DFT results

[SevenNet-0 (machine-learned potential)] MgCd4HgSe3S3 (space group Cm): formation energy = -0.7 eV per atom
[revPBE] ordered Sr0.25Ca0.25Ba0.5ZrO3 (space group I4/mmm) (remark: doubtful: it includes the strain energy of another functional's geometry): formation energy = -3.1 eV per atom
[rSCAN] In4Ga2P3Sb3 (space group C2) (remark: doubtful: it includes the strain energy of another functional's geometry): formation energy = -0.3 eV per atom
[DFT-PBE] monoclinic zirconium dioxide (space group P2_1/c) (remark: doubtful: it includes the strain energy of another functional's geometry): formation energy = -3.5 eV per atom; vs experiment: formation enthalpy = -1097.5 kJ/mol (baddeleyite, 298 K)
[RPBE] ordered Sn0.5Si0.5 (space group I-4m2) (remark: doubtful: it includes the strain energy of another functional's geometry): formation energy = 0.4 eV per atom
[PET-OMat-S (machine-learned potential)] ordered In0.5Ga0.5N (space group Pmn2_1): formation energy = -0.2 eV per atom
[DFT-PBEsol] ordered Ba0.5Sr0.5ZrO3 (space group Fm-3m): formation energy = -3.4 eV per atom
[DFT-PBE] B2 ScRu: formation energy = -0.5 eV per atom; vs experiment: formation enthalpy = -89 kJ/mol (give or take 0.023, by direct synthesis calorimetry)